Simulation summary

SevenNet-0 (machine-learned potential) run on Ti2Co2In [P4/mbm] finished: average volume per atom = 14.7 Å³ per atom
r2SCAN run on Fe2P2O7 [C2/m], neutral O vacancy (V_O) (site 3 of 3), supercell of 33 atoms finished: net spin magnetic moment per cell = 24 μ_B, maximum site-projected spin moment = 3.611 μ_B
r2SCAN+rVV10 run on NbW3Co2Ni2Ge4 [Pm] finished: heat of formation = -0.10 eV per atom
PBEsol run on NiSn4 [P4/nbm] finished: average volume per atom = 22.2 Å³ per atom
HSE12s run on ZrSnS4 [Pmn21], sheet, 2 layers finished: VBM depth below vacuum = 7.35 eV
PBEsol+DMFT run on Mg3Hf2TiN6, (100) film, about 13 Å thick (on the ordered crystal's own axes), with Mn for the outermost Mg finished: largest persistent d-electron local moment in the paramagnet = 4.626 μ_B, maximum instantaneous local moment of a d shell = 4.666 μ_B
MACE-MPA-0 (machine-learned potential) run on TiWMo4Cr2C8 [Fmm2] finished: heat of formation = -0.06 eV per atom
optB88-vdW run on GaB4P4Sb [Imm2] finished: average DOS within approximately ±0.4 eV of the Fermi level = 0.030 states/eV per atom
HSE06 run on Sr2CeIrO6 (010) surface [P21/c], 5.8 Å thick finished: calculated bandgap = 1.64 eV [experiment: bulk Sr2CeIrO6 (P21/c): band gap 0.3 eV (activation fit to high-temperature resistivity)]
MGGAC run on K2UO4 [I4/mmm], (001) surface, 19.8 Å film finished: VBM depth below vacuum = 4.28 eV
HISS run on Y2Ni2Sn, (010) film, about 11 Å thick finished: average DOS within approximately ±0.2 eV of the Fermi level = 0.460 states/eV per atom
HSE06 run on Ca4Al2N (110) surface [I41/amd], 5.1 Å thick finished: average DOS within approximately ±0.2 eV of the Fermi level = 0.542 states/eV per atom
optB88-vdW run on SrCdSbBr [R-3m], neutral Cd self-interstitial (Cd_i), 32-atom supercell, elemental reference states (remark: doubtful: it includes the strain energy of another functional's geometry) finished: E_f = 1.48 eV
HSE06 run on SrAuZn2Sn [I4mm], (100) surface, 4.4 Å film finished: electron work function = 3.22 eV
r2SCAN run on ZrCuGaS3 [Cmcm], neutral S-on-Cu antisite, 36-atom cell, from the pure elements finished: E_f = 1.69 eV
vdW-DF3-opt1 run on Zr3Ni4Si2 (10-10) surface [P-62m], 21.8 Å thick finished: average DOS within approximately ±0.2 eV of the Fermi level = 0.951 states/eV per atom
r2SCAN+rVV10 run on Ge2SbS3 [P-1] finished: average DOS within approximately ±0.4 eV of the Fermi level = 0.183 states/eV per atom
r2SCAN run on Ni3Si4 [C2/m] finished: reflectance (589 nm) = 47.86 %, 589 nm refractive index = 3.504, 589 nm extinction coefficient = 2.568, 193 nm refractive index = 1.629, 193 nm extinction coefficient = 2.628
HSEsol run on AsSeCl, sheet finished: CBM depth below vacuum = 4.49 eV
SevenNet-l3i5 (machine-learned potential) run on HfWRuC [P-6m2], Mo-for-W substitution (Mo_W), substituted fraction x = 1/8 finished: ΔE_sub = -0.26 eV
r2SCAN+SOC run on Nb4Pt [Fmmm] (remark: doubtful: it includes the strain energy of another functional's geometry) finished: heat of formation = -0.24 eV per atom
r2SCAN run on CsReF6 (11-20) surface [R-3], 12.1 Å thick finished: CBM depth below vacuum = 5.77 eV
r2SCAN+rVV10 run on WSnS4 [P1] finished: calculated bandgap = 0.00 eV
PBEsol run on DyAgSn [P63mc] (remark: doubtful: the run may have ended in a false, metastable or unconverged electronic or spin state) finished: average DOS within approximately ±0.2 eV of the Fermi level = 2.350 states/eV per atom, spin polarisation of the electronic states near the Fermi level = -90.23 %, maximum site-projected spin moment = 4.630 μ_B